Calculated properties

Q: What does SCAN give for TiC (space group P-6m2, hexagonal)?
A: The V/N is 11 Å³/atom.
Measurements on TiC (Fm-3m) find a volume of 10.13 Å³/atom (diffraction).

Q: What does HSE06 hybrid DFT give for BaRuZnGe₂ (space group I-4m2, tetragonal)?
A: The V/N is 22 Å³/atom.

Task: estimate the DFT (PBEsol) result for SnGe₃Se₂Te₂ (space group Cm, monoclinic).
Answer: V/N 25 Å³/atom

Task: estimate the DFT-LDA result for K2SrTa2O7 (space group I4/mmm).
Answer: V/N 14 Å³/atom
When K2SrTa2O7 (I4/mmm) is measured, the volume is 14.42 Å³/atom (diffraction).

Q: What does r2SCAN meta-GGA give for SnSi₃ (space group Cmcm, orthorhombic)?
A: The V/N is 23 Å³/atom.

Task: estimate the DFT-LDA result for AuInSn (space group P6₃mc, hexagonal).
Answer: V/N 23 Å³/atom

Task: estimate the DFT (PBEsol) result for NiAl₃ (space group P-1, triclinic).
Answer: V/N 14 Å³/atom

Q: What does HSE06+D3 give for XeF₂ (space group I4/mmm, tetragonal) (at 6 GPa)?
A: The V/N is 17 Å³/atom.

Task: estimate the PBEsol+D3(BJ) result for LiInAs (space group P-3m1).
Answer: V/N 22 Å³/atom

Task: estimate the r2SCAN meta-GGA result for BeS (space group P4₂/mnm, tetragonal) (+1% uniaxial strain along [001]).
Answer: V/N 15 Å³/atom

Task: estimate the DFT (PBEsol) result for CdN6 (space group C2) (remark: doubtful: two programs disagree under PBEsol).
Answer: V/N 15 Å³/atom

Task: estimate the DFT (PBEsol) result for B3 BeSe.
Answer: V/N 17 Å³/atom

Task: estimate the MACE-MPA-0 (machine-learned potential) result for LiTlS (space group P3m1, trigonal).
Answer: V/N 25 Å³/atom

Q: What does optB88-vdW give for CoNi₂ (space group I4/mmm, tetragonal)?
A: The V/N is 11 Å³/atom.

Q: What does HSE06 hybrid DFT give for Sr₂MnO₃ (space group Immm, orthorhombic) (-1% uniaxial strain along [010])?
A: The V/N is 15 Å³/atom.

Q: What does r2SCAN meta-GGA give for Nb₂ZnC (space group P6₃/mmc, hexagonal) (-1% biaxial strain in the (10-10) plane)?
A: The V/N is 14 Å³/atom.

Q: What does r2SCAN+D3(BJ) give for SiH₃Cl (space group Cmc2₁, orthorhombic) (at 4 GPa)?
A: The V/N is 12 Å³/atom.

Q: What does rSCAN give for ZrS (space group P4/nmm, tetragonal) (-0.8% biaxial strain in the (110) plane)?
A: The V/N is 18 Å³/atom.
Measurements on unstrained ZrS (P4/nmm) find a volume of 19.88 Å³/atom (diffraction).

Q: What does PET-OMat-S (machine-learned potential) give for LaYNiCu (space group Amm2, orthorhombic)?
A: The V/N is 22 Å³/atom.

Q: What does HSE03 give for Hf₂S (space group P6₃/mmc, hexagonal) (+2.4% uniaxial strain along [11-20])?
A: The V/N is 20 Å³/atom.

Task: estimate the r2SCAN+SOC result for AlCu (space group P2₁/m, monoclinic).
Answer: V/N 13 Å³/atom
Experimentally, AlCu (C2/m) has a volume of 14.03 Å³/atom (diffraction).

Q: What does DFT (PBEsol) give for InGaPBi (space group P3m1, trigonal)?
A: The V/N is 28 Å³/atom.

Q: What does r2SCAN+SOC give for CaIr₂C₂ (space group Fddd, orthorhombic)?
A: The V/N is 14 Å³/atom.

Q: What does r2SCAN meta-GGA give for Al3PAsSb (space group C2221) (at 3 GPa)?
A: The V/N is 23 Å³/atom.

Task: estimate the DFT (PBEsol) result for BaSrRhNiO₆ (space group F-43m, cubic) (remark: doubtful).
Answer: V/N 12 Å³/atom

Q: What does HSE06 hybrid DFT give for B1 HfC?
A: The V/N is 13 Å³/atom.

Q: What does MEAM (force field) give for Mn₂Fe (space group C2/c, monoclinic)?
A: The V/N is 12 Å³/atom.

Q: What does HSE06 hybrid DFT give for ScMo5 (space group C2/m) (at 3 GPa)?
A: The V/N is 16 Å³/atom.

Task: estimate the DFT (PBEsol) result for Cs2I5Cl (space group R-3m).
Answer: V/N 43 Å³/atom

Task: estimate the MACE-MPA-0 (machine-learned potential) result for Y₂CuAl₃ (space group P3m1, trigonal).
Answer: V/N 20 Å³/atom

Q: What does SG4 give for SrLaPt4 (space group C2/m)?
A: The V/N is 23 Å³/atom.

Task: estimate the rVV10 result for ZnSe (space group P6₂22, hexagonal).
Answer: V/N 22 Å³/atom
When ZnSe (F-43m) is measured, the volume is 22.76 Å³/atom (diffraction).